Simulation summary

1. ferberite (FeWO4): r2SCAN+SOC electronic density of states near the Fermi level (within about 0.4 eV) 0.413 states/eV per atom, max. atomic spin moment ms 3.711 μB, largest single-atom μ_orb (magnitude) 0.073 μB [measured: ordered moment = 4.75 μB (for Fe, at 30 K, by neutron diffraction, on a powder)]
2. monoclinic ordered WVS2.5Te1.5 (Pm, No. 6), (100) plane strained biaxially by -0.75%: r2SCAN+D3(BJ) electronic density of states near the Fermi level (within about 0.4 eV) 0.504 states/eV per atom, total energy per atom referenced to zero strain 0.891 meV/atom, average of the two in-plane principal stresses (tension taken as positive) -0.796 GPa
3. orthorhombic AlGaNAs (Pmm2, No. 25), Pmm2 chemical order, 67% hetero-pairs: HSEsol electronic density of states near the Fermi level (within about 0.4 eV) 0.073 states/eV per atom
4. orthorhombic Ni5B2 (Cmmm, No. 65), non-spin-polarized: r²SCAN electronic density of states near the Fermi level (within about 0.4 eV) 0.904 states/eV per atom, energy with respect to the ferromagnetically initialized state 24.44 meV per Ni atom